Calculated properties

r2SCAN run on ScCo6Ge4Si2 in P6/mmm finished: DOS within ~0.4 eV of EF = 0.521 states/eV per atom
AM05 run on monoclinic La6PtZn5 in C2/m, Pt_Zn^× defect (next to 8 La), 36-atom cell finished: DOS within ~0.4 eV of EF = 0.830 states/eV per atom
GAM run on trigonal Ag2CoCu3 in P-3m1 finished: DOS within ~0.2 eV of EF = 0.545 states/eV per atom, spin polarisation near the Fermi level = -49.45 %, maximum local spin moment = 1.868 μ_B
r²SCAN+D3(BJ) run on rhombohedral MgTe (magnesium telluride) in R-3m, V_Te^× defect, 28-atom cell, Mg-rich finished: E_form = 1.76 eV
r2SCAN run on tetragonal MoPt8(100) surface in I4/mmm, 8.3 Å film finished: E_surf = 2.06 J/m2
PBEsol run on monoclinic MoO8SiY2 in C2, V_Y^× defect (site 1 of 2), 24-atom cell, from the pure elements (remark: doubtful: it relaxed to a cell whose proportions differ from the given one's by over 8%) finished: E_form = 13.65 eV
BEEF-vdW run on tetragonal InMgPt(100) surface in I4mm, 15.6 Å film finished: E_vac − EF = 4.11 eV
MS-PBEl run on tetragonal Al3Zr5 in I4/mcm finished: DOS within ~0.4 eV of EF = 1.075 states/eV per atom
HSE06 run on AgZn2AlO4 in I-42m, Ge substituting for Al, 1 in 4 (remark: doubtful: it includes the strain energy of another functional's geometry) finished: substitution energy E_sub = 3.94 eV
WC run on monoclinic ordered Sc0.75In0.125Ga0.125N in C2 (remark: doubtful: it includes the strain energy of another functional's geometry) finished: ΔE_mix vs. C2/c Sc3InN4 and C2/c Sc3GaN4 = 7.035 meV/atom
r2SCAN run on cubic AlCr4V in F-43m, Fe_Cr defect, 1 in 16 finished: length of lattice vector a = 6.662 Å, ⟨d⟩ from the doped site to its 6 NNs = 2.360 Å, change in cell volume per atom = -0.605 %
r2SCAN run on Tl2CSe2S in Cc finished: E_f = -0.07 eV per atom
vdW-DF3-opt2 run on chalcopyrite MgSiP2 in I-42d, Mo substituting for Mg, 10% Mo finished: theoretical largest gap near EF = 0.680 eV, theoretical HOMO-LUMO gap = 0.413 eV [measured: undoped MgSiP2 (chalcopyrite, I-42d): band gap = 2.34 eV (UV-vis-NIR transmittance)]
MS1 run on Rb3NbS2Te2 in Fmm2 finished: average volume per atom = 40.6 Å^3/atom
r2SCAN run on trigonal BiLa3Se2 in P-3m1 finished: E_f = -1.92 eV per atom
SevenNet-l3i5 (machine-learned potential) run on tetragonal NbSnTa in I4mm, V_Ta^× defect, 27-atom cell, from the pure elements finished: E_form = 0.81 eV
PBEsol run on γ-Ge3N4 in Fd-3m, Re substituting for Ge (6-fold site), 1 in 12 finished: substitution energy E_sub = 1.86 eV
HSE06 run on hexagonal C2MgSSc4(11-20) surface in P-6m2, 6.7 Å film (remark: doubtful: it includes the strain energy of another functional's geometry) finished: E_surf = 1.47 J/m2
PBEsol run on triclinic S5Sc5Se in P-1 (remark: doubtful: it relaxed to a cell whose proportions differ from the given one's by over 8%) finished: E_f = -1.98 eV per atom
PBEsol run on triclinic CdOZnZr4 in P-1 finished: DOS within ~0.4 eV of EF = 0.804 states/eV per atom, ΔE_mix vs. C2/m Zr4Zn2O and C2/m Zr4Cd2O = 16.82 meV/atom
optPBE-vdW run on orthorhombic Ba3LaO4(010) surface in Pmn2_1, 7.6 Å film finished: E_vac − EF = 2.80 eV
r2SCAN run on trigonal KNb3O9Sr2 in P-3m1, Ba_Sr defect, 1 in 4 finished: length of lattice vector a = 5.707 Å, c lattice constant = 6.983 Å, ⟨d⟩ from the doped site to its 12 NNs = 2.861 Å, change in cell volume per atom = 0.822 %
vdW-DF3-opt2 run on tetragonal AgGa2Se4 in I-4 finished: DOS within ~0.4 eV of EF = 0.624 states/eV per atom
HSE06+D3(BJ) run on tetragonal MnRuSe2 in P-4m2, 2D form, 2 layers (remark: doubtful) finished: maximum local spin moment = 3.836 μ_B
HSE06 run on orthorhombic KNa2P(010) surface in Pmmn, 9.6 Å film finished: theoretical band gap = 0.93 eV
HISS run on Ca2PtAu in Amm2 finished: DOS within ~0.4 eV of EF = 0.309 states/eV per atom
optB86b-vdW run on Pt3S4SeTe, 2D form (remark: doubtful) finished: E_vac − E_VBM = 5.60 eV
HSEsol run on trigonal As2RhZr6 in P31m finished: DOS within ~0.4 eV of EF = 0.598 states/eV per atom
PBEsol run on tetragonal AlAu4Ti3 in I4/mmm finished: shear sound speed (polycrystalline) = 1.823 km s⁻¹, θD^el = 241.0 K
SevenNet-0 (machine-learned potential) run on tetragonal GaMg2PtSr(100) surface in I4mm, 6.6 Å film finished: E_surf = 0.67 J/m2
GAM run on MgMoRh2 in P4/mmm finished: DOS within ~0.4 eV of EF = 0.728 states/eV per atom
PET-MAD-S 1.6 (machine-learned potential) run on monoclinic Sc5Si6 in P2/m, Hf_Sc defect (site 2 of 3), 1 in 20 finished: substitution energy E_sub = 0.10 eV